{"formula": "HfSb2", "sg": "#129", "xc": "PET-MAD-S 1.6 (machine-learned potential)", "cell volume per atom [Å³ per atom]": 24.2, "observed": "HfSb2 (Pnnm): volume 24.00 Å³/atom (diffraction)"}
{"formula": "Ge2HfO8Ti", "sg": "#13", "case": "(2+2) SL", "xc": "CHGNet 0.3.0+D3(BJ) (machine-learned potential)", "cell volume per atom [Å³ per atom]": 10.0}
{"formula": "zinc-blende HgSe", "sg": "F-43m", "xc": "r2SCAN", "cell volume per atom [Å³ per atom]": 29.7, "observed": "volume 28.07 Å³/atom (diffraction)"}
{"formula": "TaPtSe4", "sg": "P-3m1", "case": "1 + 1 superlattice", "xc": "LDA", "cell volume per atom [Å³ per atom]": 20.7}
{"formula": "Al3CuSc2", "sg": "#156", "xc": "PBEsol", "cell volume per atom [Å³ per atom]": 17.3}
{"formula": "AgCu2I2Br2", "sg": "P-42m", "case": "2 + 2 superlattice", "xc": "r2SCAN", "cell volume per atom [Å³ per atom]": 29.7}
{"formula": "Ta3Ti3WIr5", "sg": "Cmmm", "case": "2 + 2 superlattice", "xc": "HSE06", "cell volume per atom [Å³ per atom]": 15.4}
{"formula": "Ir3Rh3Sn2", "sg": "#166", "case": "(1+1) SL", "xc": "PET-OMAD-S (machine-learned potential)", "cell volume per atom [Å³ per atom]": 15.0}
{"formula": "AgBa2IrS4", "sg": "#38", "case": "(2+2) SL", "xc": "HSE12+SOC", "cell volume per atom [Å³ per atom]": 25.9}
{"formula": "Al2AsBiH2Rb2", "sg": "#6", "case": "(1+1) SL", "xc": "r2SCAN", "cell volume per atom [Å³ per atom]": 26.1}
{"formula": "BCGa2Hf4", "sg": "#160", "case": "(2+2) SL", "xc": "r2SCAN", "cell volume per atom [Å³ per atom]": 16.9}
{"formula": "TiWSi2O8", "sg": "Imm2", "case": "1 + 1 superlattice", "xc": "r2SCAN", "cell volume per atom [Å³ per atom]": 9.3}
{"formula": "galena (PbS)", "xc": "PBEsol", "cell volume per atom [Å³ per atom]": 25.7, "observed": "volume 26.06 Å³/atom (250 K, diffraction)"}
{"formula": "Ni4RhTi", "sg": "#216", "xc": "PBEsol", "cell volume per atom [Å³ per atom]": 11.6}
{"formula": "AgCoCu4Ta2", "sg": "#25", "case": "(1+1) SL", "xc": "EAM (force field)", "remark": "doubtful: it relaxed to a cell whose proportions differ from the given one's by over 8%", "cell volume per atom [Å³ per atom]": 13.5}
{"formula": "BiNi3", "sg": "#221", "xc": "LDA", "cell volume per atom [Å³ per atom]": 13.1}
{"formula": "PbS6SnTh2", "sg": "#2", "case": "(2+2) SL", "xc": "PBEsol", "cell volume per atom [Å³ per atom]": 24.4}
{"formula": "FeN4Ru", "sg": "#18", "case": "(2+2) SL", "xc": "WC", "cell volume per atom [Å³ per atom]": 8.2}
{"formula": "AgInPt2", "sg": "#123", "xc": "r2SCAN", "cell volume per atom [Å³ per atom]": 16.9}
{"formula": "RhAl2Cu2", "sg": "P4/m", "case": "1 + 1 superlattice", "xc": "r2SCAN", "cell volume per atom [Å³ per atom]": 12.9}
{"formula": "Cu2InSn", "sg": "#164", "case": "(2+2) SL", "xc": "HSE06", "cell volume per atom [Å³ per atom]": 18.9}
{"formula": "CsS2Tb", "sg": "#166", "xc": "PET-OMat-S (machine-learned potential)", "cell volume per atom [Å³ per atom]": 29.7}
{"formula": "AsBiInP", "sg": "#160", "case": "(2+2) SL", "xc": "PBEsol", "cell volume per atom [Å³ per atom]": 23.3}
{"formula": "CsRbC2N2", "sg": "Pc", "case": "2 + 2 superlattice", "xc": "PBEsol", "cell volume per atom [Å³ per atom]": 22.8}
{"formula": "Cu2GeSSe2", "sg": "#36", "xc": "PET-OMat-S (machine-learned potential)", "cell volume per atom [Å³ per atom]": 21.0}
{"formula": "AgCdP2Sc", "sg": "#156", "xc": "HSE06", "cell volume per atom [Å³ per atom]": 19.4}
{"formula": "rock-salt HfN", "sg": "#225", "xc": "rev-vdW-DF2", "cell volume per atom [Å³ per atom]": 11.5, "observed": "volume 11.53 Å³/atom (diffraction)"}
{"formula": "O3PbZr", "sg": "#38", "xc": "PBEsol", "cell volume per atom [Å³ per atom]": 14.4, "observed": "volume 14.36 Å³/atom (diffraction)"}
{"formula": "CdHfPd2", "sg": "#225", "xc": "HSE06", "cell volume per atom [Å³ per atom]": 17.4}
{"formula": "As2Ga3InNP", "sg": "#25", "case": "(1+1) SL", "xc": "PET-OMat-S (machine-learned potential)", "cell volume per atom [Å³ per atom]": 20.8}
{"formula": "Au2Ta3W3", "sg": "#148", "case": "(2+2) SL", "xc": "EAM (force field)", "cell volume per atom [Å³ per atom]": 17.9}
{"formula": "Ba8GeP2Pb", "sg": "#123", "case": "(2+2) SL", "xc": "PBEsol", "cell volume per atom [Å³ per atom]": 39.8}